Within HSE06@PBE, InB5N3Sb3 (C2) is found to have a calculated bandgap of 0.84 eV.
Pb4SnS2Te3 (C2/m) was studied in DFT-PBEsol, where its volume equals 29.9 Å³ per atom.
Within revPBE, ScInO3 (Pm-3m) is found to have a min. optical phonon freq. at Γ (imag. as negative) of -277.2 1/cm.
Within Stillinger-Weber (force field), a two-dimensional structure of WSSe (in-plane εxx = εyy = -0.8%) is found to have an E(ε) − E(0) of 1.812 meV atom⁻¹ and a mean in-plane 2D stress (positive = tensile) of -1.247 N/m.
YScGaN3 (P3m1) (ε_biax = -3.6% in the (0001) plane, all other strains zero) was studied in GW (G₀W₀@PBE), where its calculated minimum direct band gap equals 2.308 eV.
SnSiO4 (P2) was studied in LAK, where its CBM effective mass equals 0.47 m0.
TiFeO3 (Cmcm) was studied in DFT-PBE (remark: doubtful: it includes the strain energy of another functional's geometry), where its relative energy E_rel (reference: R-3 structure) equals 139.3 meV atom⁻¹.
Within DFT (LDA), β-Co is found to have a volume of 10.2 Å³ per atom. Experimentally, Co (Fm-3m) has a volume of 11.13 Å³/atom (diffraction).